DFT results

We ran DFT-PBEsol on the (11-20) surface of Ca2BiS in R-3m (6.0 Å film) and found that its E_vac − EF is 2.33 eV.
When the point defect Ga_{Zn} in tetragonal Pt₃RhZn₄ in P4/mmm (1 in 16) is calculated with DFT-r2SCAN (remark: doubtful: the cells may differ in a second way, such as a distortion that only some of them made, so their differences needn't come from the stated change), the unit cell dimension a is 4.115 Å, the c lattice constant is 6.583 Å, the mean dopant-site bond length (CN = 8) is 2.613 Å and the relative change in mean atomic volume is 0.613 %.
When the point defect Liᵢ (q = 0) in trigonal Hf₂S₅Se₃Zr₂ in P3m1 (36-atom cell) is calculated with r²SCAN+D3(BJ) (remark: doubtful), the calculated widest band gap in the vicinity of the Fermi level is 0.660 eV.
We ran MACE-MPA-0 (machine-learned potential) on the (010) surface of Mn2Rh3Si in Cmmm (6.3 Å film) and found that its surface formation energy is 1.80 J/m^2.
When the (110) surface of InCu3O2 in Cmce (11.4 Å film) is calculated with GAM, the ionization potential is 4.35 eV.
When monoclinic As₂At₃PSr₆ in C2/m is calculated with PET-MAD-S 1.6 (machine-learned potential), the volume per atom is 37.6 Å³/atom.
When the point defect Fe_{Mo} in scheelite-type BaMoO₄ (1 in 4) is calculated with DFT-PBEsol, the unit cell dimension a is 5.512 Å, the c lattice constant is 12.74 Å, the mean dopant-site bond length (CN = 4) is 1.648 Å and the relative change in mean atomic volume is -1.427 %.
We ran HISS on the (112̄0) face of trigonal InN₂Sc in P3m1 (5.3 Å film) and found that its calculated bandgap is 2.31 eV.
When a neutral I vacancy (5-fold site) in vacancy-ordered double perovskite Rb2TeI6 in P4/mnc (36-atom cell) is calculated with DFT-r2SCAN, the average nearest-neighbor outward relaxation at the defect site is -0.170 Å and the maximum change in position of a host atom is 0.244 Å.
We ran DFT-PBEsol on rhombohedral Ni₄Pd₂Pt in R3m and found that its unit cell dimension a is 2.642 Å and its c lattice constant is 43.51 Å.
We ran DFT (LDA) on the point defect Au_{Rh} in rhombohedral Ir₃RhY₂ in R3̄m (1 in 4) and found that its electronic density of states near the Fermi level (within about 0.4 eV) is 0.735 states/eV per atom.
When the point defect Ba_{Sr} (8-fold site) in tetragonal O₆Sc₂Sr₃ in I4/mmm (1 in 9) is calculated with DFT-HSE06, the calculated widest band gap in the vicinity of the Fermi level is 3.806 eV and the calculated energy of the lowest unoccupied state relative to the highest occupied state is 3.806 eV.
When the point defect Sn_{Ag} (q = 0) in tetragonal Ag₂LaSn₂ in I4/mmm (25-atom cell) is calculated with DFT-r2SCAN, the electronic density of states near the Fermi level (within about 0.4 eV) is 0.358 states/eV per atom.
When the (010) face of monoclinic CdSSeZn in Pm (18.1 Å film) is calculated with DFT-PBEsol, the surface formation energy is 0.32 J/m^2.
When triclinic AlGaRb₂SSe₃ in P1 is calculated with DFT-r2SCAN, the volume per atom is 31.3 Å³/atom.
We ran MACE-MPA-0 (machine-learned potential) on the (110) face of tetragonal CuNiPd in I4mm (7.5 Å film) and found that its surface formation energy is 1.60 J/m^2.
We ran PET-OMat-S (machine-learned potential) on hexagonal RhRu₂Sn₃U₃ in P6̄ and found that its volume per atom is 20.9 Å³/atom.
We ran DFT-r2SCAN on orthorhombic Cd₃MgS₃Se in Pmmm and found that its volume per atom is 20.4 Å³/atom.
When the (100) surface of NaNpCO5 in Pmn21 (4.9 Å film) is calculated with DFT-HSE06, the conduction band minimum below the vacuum level is 2.02 eV.
When the point defect Cu_{Co} in CsCl-type AlCo (1 in 16) is calculated with MS-B86bl, the electronic density of states near the Fermi level (within about 0.4 eV) is 0.471 states/eV per atom.
We ran vdW-DF3-opt2 on the point defect C_{S} (site 2 of 3) in orthorhombic Ag₃PS₄ in Pmn2₁ (1 in 16) and found that its calculated widest band gap in the vicinity of the Fermi level is 0.632 eV and its calculated energy of the lowest unoccupied state relative to the highest occupied state is 0.090 eV. In the lab, undoped Ag3PS4 (Pmn21) shows a band gap of 2.43 eV (powder, diffuse reflectance).
We ran MACE-MPA-0 (machine-learned potential) on tetragonal Al₂MoRh₃ in P4/mmm and found that its E_form is -0.76 eV atom⁻¹.
We ran DFT-PBEsol on the (100) face of monoclinic Ag₅LaZn₇ in C2 (13.7 Å film) and found that its E_vac − EF is 4.20 eV.
We ran DFT-PBEsol on the point defect Pb_{In} in hexagonal InMg₂Ru in P6₃/mmc (1 in 8) and found that its electronic density of states near the Fermi level (within about 0.4 eV) is 0.552 states/eV per atom.
When CdHg2SeO6 in P-1 is calculated with DFT-r2SCAN, the volume per atom is 15.6 Å³/atom. Experiment gives CdHg2SeO6 (P-1) a volume of 15.30 Å³/atom (diffraction).
When the (100) face of orthorhombic FeSiTa in Pnma (9.2 Å film) is calculated with DFT-PBEsol, the surface formation energy is 3.41 J/m^2.
We ran DFT-PBEsol on triclinic AlGaMgSSe₂Te in P1 and found that its compression modulus is 35 GPa.
We ran DFT (LDA) on the (100) surface of MgNiSi in P4/nmm (5.8 Å film) (remark: doubtful) and found that its electronic density of states near the Fermi level (within about 0.2 eV) is 0.534 states/eV per atom.
When the (010) face of monoclinic Bi₃Ca₂ in C2/m (9.0 Å film) is calculated with DFT-r2SCAN, the E_vac − EF is 2.17 eV.
When the point defect Ga_{Al} (site 3 of 5) in rhombohedral Al₉Mo₂Pt in R3 (1 in 36) is calculated with r²SCAN+SOC, the electronic density of states near the Fermi level (within about 0.4 eV) is 0.376 states/eV per atom.
When rhombohedral BeCl₆GeKNa in R3 is calculated with DFT-r2SCAN, the Debye temperature from elastic wave velocities is 166.3 K.
When the point defect Vac_{Ta} (q = 0) in tetragonal CaPd₆Ta in P4/mmm (32-atom cell) is calculated with OFR2 (remark: doubtful), the electronic density of states near the Fermi level (within about 0.4 eV) is 0.712 states/eV per atom.